Simulation summary

| Crystal | Space group | Case | Functional | Calculated energy band gap [eV] | experimental value |
|---|---|---|---|---|---|
| ZnS | F-43m | on the lattice of ZnSe | GW (G0W0@PBE) | 2.62 | unstrained ZnS (cubic, F-43m): band gap 3.8 eV (single crystal) |
| hexagonal close-packed Ag | - | +3% uniaxial strain along [1-100] | DFT (PBEsol) | 0.00 | unstrained Ag (phase not stated): band gap 0 eV (a metal, no gap) |
| B3 AlP | - | - | GW (G0W0@PBEsol) | 2.28 | band gap 2.45 eV (300 K, indirect) |
| ScAgSe2 | P-3m1 | - | AM05 | 0.44 | - |
| cubic LaH2 | - | +1% biaxial strain in the (001) plane | r2SCAN meta-GGA | 0.00 | unstrained LaH2 (Fm-3m): band gap 0 eV (a metal, no gap) |
| T2-MgAl2C2 | - | +1.6% biaxial strain in the (11-20) plane | HSE06 hybrid DFT | 2.48 | - |
| ordered Sc0.5Al0.5N | P3m1 | - | DFT (PBEsol) | 3.26 | - |
| HfPtSi | F-43m | +2.4% biaxial strain in the (001) plane, other dimensions held | GW (G0W0@PBE) | 1.46 | - |
| rock-salt HfN | Fm-3m | at 3 GPa | PBE+SOC | 0.00 | HfN (Fm-3m) at ambient pressure: band gap 0 eV (a metal, no gap) |
| B1 BaS | - | - | GW (G0W0@PBEsol) | 3.40 | band gap 3.8 eV (rock salt) |
| L12 AlCu3 | - | - | DFT (PBE) | 0.00 | - |
| ZnSe | - | at 3 GPa | GW (G0W0@PBE) | 2.60 | ZnSe (F-43m) at ambient pressure: band gap 2.6 eV (300 K) |